Q: What does r²SCAN+U give for NaMn$_{6}$O$_{12}$P (I4$_{1}$/acd, No. 142)?
A: The V/N is 10 Å^3/atom.

Q: What does r²SCAN give for CoTe2 (Pa-3)?
A: The V/N is 22 Å^3/atom.
In experiments on CoTe2 (Pnnm), the volume is 21.60 Å³/atom (diffraction).

Q: What does r²SCAN give for CuSrAsF$_{7}$ (P2$_{1}$/c, No. 14)?
A: The V/N is 15 Å^3/atom.

Task: estimate the r²SCAN result for Al$_{2}$BaSi$_{2}$ (Cmcm, No. 63).
Answer: V/N 24 Å^3/atom
In the lab, Al2BaSi2 (Pnma) shows a volume of 23.12 Å³/atom (10 K, diffraction).

Q: What does r²SCAN+rVV10 give for Cr$_{2}$SeSI$_{2}$ (P2$_{1}$/m, No. 11)?
A: The V/N is 27 Å^3/atom.

Task: estimate the rev-vdW-DF2 result for Sn$_{2}$Cs$_{2}$Se$_{3}$ (P2$_{1}$3, No. 198).
Answer: V/N 37 Å^3/atom

Q: What does r²SCAN+rVV10 give for OsSb2O7 (Pc)?
A: The V/N is 12 Å^3/atom.

Q: What does r²SCAN give for GeMoO5 (Ima2)?
A: The V/N is 14 Å^3/atom.

Q: What does r²SCAN+rVV10 give for ZrInAgTe$_{4}$ (C2/m, No. 12)?
A: The V/N is 31 Å^3/atom.

Task: estimate the r²SCAN result for RuSr$_{3}$Sb$_{3}$ (C2/m, No. 12).
Answer: V/N 34 Å^3/atom

Q: What does r²SCAN give for Zn3Ga2N5 (P-3m1) (no spin)?
A: The V/N is 13 Å^3/atom.

Q: What does r²SCAN+U+rVV10 give for Ni$_{2}$Bi$_{2}$O$_{5}$ (P2$_{1}$2$_{1}$2, No. 18)?
A: The V/N is 13 Å^3/atom.

Q: What does r²SCAN give for MgGa2GeO6 (P2/c)?
A: The V/N is 11 Å^3/atom.

Q: What does r²SCAN give for SnAuSrF$_{7}$ (P$\bar{1}$, No. 2)?
A: The V/N is 19 Å^3/atom.

Task: estimate the r²SCAN result for YBa$_{3}$N$_{3}$ (C2/m, No. 12).
Answer: V/N 28 Å^3/atom

Q: What does r²SCAN+U give for FeSbO$_{3}$ (Pnma, No. 62)?
A: The V/N is 12 Å^3/atom.

Task: estimate the r²SCAN+rVV10 result for Ag2Cu2O2(SeO3) (P-1).
Answer: V/N 13 Å^3/atom

Task: estimate the r²SCAN+U+rVV10 result for NbCrO$_{5}$ (P4/nmm, No. 129).
Answer: V/N 13 Å^3/atom

Task: estimate the r²SCAN+rVV10 result for HfCoS$_{3}$ (R$\bar{3}$m, No. 166).
Answer: V/N 20 Å^3/atom

Task: estimate the r²SCAN result for ErRuO4 (P21/c).
Answer: V/N 12 Å^3/atom

Q: What does r²SCAN give for Fe$_{4}$NaN$_{4}$ (R$\bar{3}$m, No. 166)?
A: The V/N is 11 Å^3/atom.

Task: estimate the r²SCAN+rVV10 result for B$_{34}$O$_{9}$S$_{28}$ (R3, No. 146).
Answer: V/N 14 Å^3/atom

Q: What does r²SCAN give for Y2MgCo5Ni4 (R3m)?
A: The V/N is 14 Å^3/atom.

Q: What does r²SCAN+rVV10 give for ScFeSe$_{3}$ (P2$_{1}$/m, No. 11)?
A: The V/N is 24 Å^3/atom.

Task: estimate the r²SCAN+rVV10 result for IrSe$_{2}$ (P$\bar{3}$m1, No. 164) (non-spin-polarized).
Answer: V/N 21 Å^3/atom
Experiment gives IrSe2 (Pnma) a volume of 19.35 Å³/atom (diffraction).

Task: estimate the r²SCAN result for Cs$_{4}$LiMgFe$_{2}$C$_{12}$N$_{12}$ (R$\bar{3}$m, No. 166).
Answer: V/N 18 Å^3/atom

Task: estimate the r²SCAN result for Bi$_{3}$RhCa$_{3}$ (P2$_{1}$/m, No. 11).
Answer: V/N 30 Å^3/atom

Q: What does r²SCAN give for Co$_{6}$Fe$_{5}$Si$_{4}$ (P$\bar{4}$m2, No. 115)?
A: The V/N is 11 Å^3/atom.

Q: What does r²SCAN+rVV10 give for SnAl$_{2}$BeN$_{4}$ (Pmn2$_{1}$, No. 31)?
A: The V/N is 11 Å^3/atom.

Task: estimate the r²SCAN+U result for Fe$_{3}$NiO$_{5}$F (C2, No. 5).
Answer: V/N 10 Å^3/atom

Task: estimate the r²SCAN result for MnMo$_{2}$Hf (Cm, No. 8).
Answer: V/N 16 Å^3/atom

Q: What does r²SCAN give for Zn$_{2}$Cu$_{3}$O$_{5}$ (P2, No. 3)?
A: The V/N is 11 Å^3/atom.